CdZnSSe (No. 25) was studied in LDA (VWN), where its calculated direct band gap equals 0.631 eV. Experiment gives Cd0.5Zn0.5S0.5Se0.5 (wurtzite, P63mc) a band gap of 2.45 eV (film, 300 K, optical transmission). Ge3Si7 (No. 160) was studied in r2SCAN0, where its calculated direct band gap equals 2.402 eV. Within HSE06@PBE, a sheet of Bi2Sb2Se3TeS2 is found to have a calculated direct band gap of 1.329 eV. Within LDA, TiSi3O8 (No. 160) (+1.12% shear strain between [0001] and [1-100]) is found to have a calculated direct band gap of 4.415 eV. Pb8Se7Te (No. 12) was studied in HSEsol, where its calculated direct band gap equals 0.717 eV. orthorhombic ZnSiN2 (Pna21) (+1% uniaxial strain along [100]) was studied in PBE, where its calculated direct band gap equals 3.510 eV. Pb2ZrHfO6 (No. 123) was studied in B3LYP, where its calculated direct band gap equals 3.996 eV. La2ScAl3O9 (No. 164) (on the lattice of La2YAl3O9) was studied in PBE, where its calculated direct band gap equals 2.167 eV. Mg2SSe (No. 115) (+2% biaxial strain in the (001) plane, other dimensions held) was studied in GW (G0W0 from LDA), where its calculated direct band gap equals 3.936 eV. MgZnSnGeO6 (No. 146) was studied in HSE06@PBE, where its calculated direct band gap equals 4.367 eV. GeSi9 (No. 119) was studied in PBE0, where its calculated direct band gap equals 1.734 eV. Within HSE06@PBE, Li2TaNbO6 (No. 146) (+3.6% shear strain between [0001] and [1-100]) is found to have a calculated direct band gap of 5.993 eV.